[PBE+D3(BJ)] gamma-indium monoselenide, isolated sheet, 1L: electron affinity = 4.37 eV [measured: InSe (layered, R3m): electron affinity 4.45 eV (few layers)]
[vdW-DF-cx] hexagonal Ni4InSb (P-6m2), (11-20) surface plane, slab thickness = 8.4 Å: N(E) within ~0.2 eV of E_F = 0.714 states/eV per atom
[GGA-PBE] tetragonal InGaTe5 (I-4) (remark: doubtful: it includes the strain energy of another functional's geometry): mixing energy relative to Ga2Te5 and In2Te5 in the I4/m structure = 4.398 meV atom⁻¹
[GGA-PBE] cubic Ag8SO3 (F-43m): crystal density = 6.361 g/cc, mean nearest-neighbor separation = 2.117 Å, cell parameter a = 9.949 Å, average distance between O and its 4 nearest neighbours = 2.118 Å, average distance between S and its 4 nearest neighbours = 2.263 Å
[LDA] monoclinic AgSbBr4 (P2/m), neutral silver interstitial, 24-site supercell (remark: doubtful): total magnetization of the cell = 0.370 Bohr magnetons, largest atomic spin magnetic moment = 0.107 Bohr magnetons
[GGA-PBEsol] cubic NbAl12 (Im-3), neutral aluminum interstitial, 26-site supercell: largest displacement magnitude among host-lattice atoms = 0.680 Å
[PET-OMAD-S (machine-learned potential)] orthorhombic In4GaSb3P2 (Imm2): cell volume per atom = 29.2 Å3/atom
[GGA-PBE] orthorhombic Nb2W (Fmmm), (001) surface plane, slab thickness = 6.9 Å: workfunction = 4.55 eV
[LDA] Na3In (I4/mmm), (100) surface, 9.7 Å film: theoretical E_gap = 0.00 eV
[HSE06] Ta2O5 (Pmmn): theoretical largest eigenvalue gap in the neighborhood of the Fermi level = 3.549 eV, theoretical E_gap (HOMO-LUMO) = 3.549 eV [measured: Ta2O5 (phase not stated): band gap 3.9 eV]
[SevenNet-0 (machine-learned potential)] trigonal CdZn5S6 (P3m1): arithmetic mean of the Voigt and Reuss shear moduli = 26.47 GPa, Hill-averaged Young's modulus = 70.05 GPa, elastic tensor component C11 = 103.7 GPa, elastic tensor component C12 = 50.88 GPa, elastic tensor component C13 = 42.48 GPa, elastic tensor component C33 = 115.6 GPa
[PBE+D3(BJ)] trigonal Bi8TeSe3 (P3m1), antimony atom occupying a bismuth lattice site (site 6 of 8), 1-in-32 replacement: N(E) within ~0.4 eV of E_F = 0.437 states/eV per atom
[GGA-PBE] orthorhombic rubidium trisulfide (Rb2S3) (Cmc2_1), (100) surface plane, slab thickness = 7.6 Å: surface energy γ = 0.18 J m-2
[GGA-PBEsol] orthorhombic IrPdGe2 (Pmc2_1), (010) surface plane, slab thickness = 18.6 Å: workfunction = 4.46 eV
[GGA-PBEsol] TaTiC2 (P4/mmm), (110) surface, 6.6 Å film: workfunction = 3.73 eV
[PBE0@PBE] t-zirconia, (100) surface plane, slab thickness = 5.4 Å: electron affinity = 1.22 eV [measured: ZrO2 (phase not stated): electron affinity 2.4 eV]
[LDA] monoclinic InAlN2 (Pm): formation energy per atom = -1.03 eV/atom
[GGA-PBEsol] hexagonal hafnium carbide (HfC) (P6_3mc), boron atom occupying a carbon lattice site (4-fold site), 1-in-16 replacement: cell parameter a = 3.754 Å, lattice parameter c = 9.277 Å, average distance from the impurity site to the 4 nearest atoms = 2.376 Å, atomic volume change ΔΩ/Ω_0 = -0.028 %
[rev-vdW-DF2] tetragonal BaTiS2O (P4/mmm) (remark: doubtful: it includes the strain energy of another functional's geometry): mixing energy relative to BaTiO3 and BaTiS3 in the Pm-3m structure = 48.33 meV atom⁻¹
[r²SCAN] orthorhombic TiCu6Ni (Pmm2): N(E) within ~0.4 eV of E_F = 0.645 states/eV per atom
[PET-OMat-S (machine-learned potential)] K2NiF4-type cesium tetrachlorocadmate, (100) surface plane, slab thickness = 10.8 Å: surface energy γ = 0.12 J m-2
[PET-OMat-S (machine-learned potential)] orthorhombic FeCoB2 (Pmc2_1), (010) surface plane, slab thickness = 11.8 Å: surface energy γ = 2.94 J m-2
[GGA-PBEsol] trigonal InAlAsSb (P3m1), (11-20) surface plane, slab thickness = 6.5 Å: mean nearest-neighbor separation = 2.540 Å, vertical distance between the film's topmost and bottommost nuclei = 4.868 Å, smallest interatomic separation = 2.416 Å
[HSE06@PBE] orthorhombic lithium magnesium nitride, (001) surface plane, slab thickness = 12.5 Å: ionisation energy = 3.64 eV
[GGA-PBE] orthorhombic Cs3Rb3Cl3IBr2 (Cmm2) (remark: doubtful: it includes the strain energy of another functional's geometry): formation energy per atom = -2.05 eV/atom
[MEAM (force field)] tetragonal Mn2CoNi (P4/mmm), (110) surface plane, slab thickness = 6.1 Å: surface energy γ = 1.49 J m-2
[GGA-PBEsol] rutile VO2 (P42/mnm), neutral V vacancy, 24-atom cell (remark: doubtful): total magnetization of the cell = 0.995 Bohr magnetons
[r²SCAN+rVV10] D03 Fe3Co (Fm-3m): magnetic moment per atom = 2.44 μB per atom [measured: Fe3Co (phase not stated): saturation moment per atom 2.5 μB (approximate peak value of Fe-Co alloys near this composition)]
[revPBE] orthorhombic SiGe (Pmc2_1), neutral germanium on the silicon site (next to 3 Ge and 1 Si), 24-site supercell: theoretical largest eigenvalue gap in the neighborhood of the Fermi level = 0.591 eV, theoretical E_gap (HOMO-LUMO) = 0.591 eV [measured: Si0.5Ge0.5 (alloy, amorphous): optical gap 1.43 eV (film, hydrogenated a-Si,Ge:H, about 50 at.% Ge, magnetron sputtered, Tauc plot)]
[HSE06@PBE] anticotunnite rubidium sulfide, neutral sulfur vacancy, 24-site supercell: theoretical largest eigenvalue gap in the neighborhood of the Fermi level = 2.210 eV, theoretical E_gap (HOMO-LUMO) = 0.891 eV
[GGA-PBEsol] hexagonal Mn3Ir (P6_3/mmc), (10-10) surface plane, slab thickness = 8.8 Å (remark: doubtful): N(E) within ~0.2 eV of E_F = 0.984 states/eV per atom
[LDA] trigonal CrMo3C2N2 (P-3m1), (11-20) surface plane, slab thickness = 5.7 Å (remark: doubtful): workfunction = 4.54 eV